| Formula | Symmetry | Functional | Result | measured |
|---|---|---|---|---|
| KSeCN | P-1 | r2SCAN+rVV10 | strongest Raman line above 50 cm⁻¹ 2111 cm⁻¹; scattering efficiency of the strongest Raman line above 50 cm⁻¹ 179.5 10⁻⁹ per cm and steradian; scattering efficiency of all the Raman lines above 50 cm⁻¹, longitudinal ones aside 944.8 10⁻⁹ per cm and steradian; share of the strongest Raman line in the area of all above 50 cm⁻¹, longitudinal ones aside 19 %; highest vibration at Γ, without the longitudinal shift 2114 cm⁻¹ | KSeCN (P21/c): highest zone-centre phonon = 2074 cm⁻¹ (powder, Raman) |
| SrBe2As2 (strontium beryllium arsenide) | P-3m1 | r2SCAN | strongest Raman line above 50 cm⁻¹ 388 cm⁻¹; scattering efficiency of the strongest Raman line above 50 cm⁻¹ 3312.9 10⁻⁹ per cm and steradian; scattering efficiency of all the Raman lines above 50 cm⁻¹, longitudinal ones aside 6652.7 10⁻⁹ per cm and steradian; share of the strongest Raman line in the spectrum's area 50 %; highest vibration at Γ, without the longitudinal shift 473 cm⁻¹ | - |